crystal & symmetry & case & method & remark & result & observed \\
\hline
fluorite cadmium fluoride & No. 225 & at 12 GPa & PBE & - & theoretical band gap Eg 3.4 eV & CdF2 (cubic fluorite, Fm-3m) at ambient pressure: band gap = 8.0 eV \\
NiCoFe & No. 156 & - & MEAM (force field) & - & volume per atom 11 A^3/atom & - \\
InSc3YN5 & No. 8 & - & PBE & - & theoretical band gap Eg 0.8 eV & - \\
cubic indium nitride & - & - & PBEsol+D3 & - & polycrystalline shear wave velocity 2.689 km/s; Debye temperature derived from elastic moduli 362.7 K & InN (P63mc): Debye temperature = 674 K (300 K) \\
DyCoSn & Pnma & - & PBE & - & volume per atom 20 A^3/atom & volume = 20.26 Å³/atom (diffraction) \\
Zr3P2S3 & No. 189 & -0.5% uniaxial strain along [0001] & LAK & - & electronic density of states near the Fermi level (within about 0.2 eV) 0.144 states/eV per atom & - \\
GaAlP2Se8 & No. 5 & - & PBEsol & - & hole conductivity effective mass (directional harmonic mean) 0.461 m_e; polycrystalline shear modulus in the Voigt-Reuss-Hill approximation 13.74 GPa; VRH Young's modulus 34.17 GPa; Poisson's ratio (Voigt–Reuss–Hill average) 0.244; longitudinal sound velocity vl (polycrystalline) 3.034 km/s & - \\
PtIrS2Te2 & No. 8 & - & LDA & - & volume per atom 20 A^3/atom & - \\
rock salt cesium fluoride & - & +2% biaxial strain in the (001) plane & r2SCAN & - & volume per atom 28 A^3/atom & unstrained CsF (Fm-3m): volume = 27.11 Å³/atom (diffraction) \\
Cu3Au-type Zn3Ti & - & - & PET-OMat-S (machine-learned potential) & without LO-TO splitting & highest phonon wavenumber at q = 0 (without LO–TO splitting) 251 cm-1 & - \\
Ga4P3As & Amm2 & - & PBE & - & volume per atom 22 A^3/atom & - \\
Bi2Sr4O & No. 139 & - & LDA & - & theoretical minimum direct band gap 1.005 eV & - \\
BaHI (barium hydride iodide) & No. 129 & +3.38% shear strain between [100] and [001] & r2SCAN & - & hole conductivity effective mass (directional harmonic mean) 0.722 m_e & - \\
Zr2HfBa3O9 & No. 123 & - & SevenNet-0+D3(BJ) (machine-learned potential) & - & volume per atom 15 A^3/atom & - \\
FeB (iron monoboride) & No. 62 & -1.5% uniaxial strain along [100] & PBE & - & electronic density of states near the Fermi level (within about 0.2 eV) 0.788 states/eV per atom; near-EF spin polarization -77.57 %; maximum site-projected spin moment 1.163 μB & unstrained FeB (Pnma): ordered moment = 1.1 μB (for Fe, 4 K, magnetisation) \\
TiHfSe2Te2 & - & two-dimensional crystal, -2% biaxial strain in its plane & PBE & doubtful & work function φ 4.9 eV & - \\